Calculations on tetragonal rutile O2V with PET-OMat-S (machine-learned potential) (remark: doubtful: it relaxed to a cell whose proportions differ from the given one's by over 8%) yield a cell volume per atom of 10.3 Å3/atom. As measured, it has a volume of 9.77 Å³/atom (diffraction).

With PBEsol, we obtain for LaScHf2O7 (Immm) (C2 order with 67% unlike pairs) (remark: doubtful: the cells may differ in a second way, such as a distortion that only some of them made, so their differences needn't come from the stated change) a cell volume per atom of 12.4 Å3/atom.

Calculations on Li16Nb2N8O (R-3) (-0.75% biaxial strain in the (11-20) plane) with PBE yield a cell volume per atom of 9.6 Å3/atom.

Calculations on NbP2Ru (P3m1) (pressurized to 6 GPa) with PBEsol yield a cell volume per atom of 16.2 Å3/atom.

With SevenNet-l3i5+D3(BJ) (machine-learned potential), we obtain for LaNaO6Ti2 (I-42m) a cell volume per atom of 11.5 Å3/atom.

With PET-OMAD-S (machine-learned potential), we obtain for ordered Sn0.25Si0.25Ge0.5 (I-42d) (+3% equibiaxial strain in (001)) a cell volume per atom of 25.1 Å3/atom.

With PBE, we obtain for CaO5PbSTi2 (Amm2) (pressurized to 2.5 GPa) a cell volume per atom of 14.7 Å3/atom.

With r2SCAN+D3(BJ), we obtain for Bi5SbSe2Te7 (P3m1) (+1% biaxial strain in the (0001) plane) a cell volume per atom of 33.4 Å3/atom.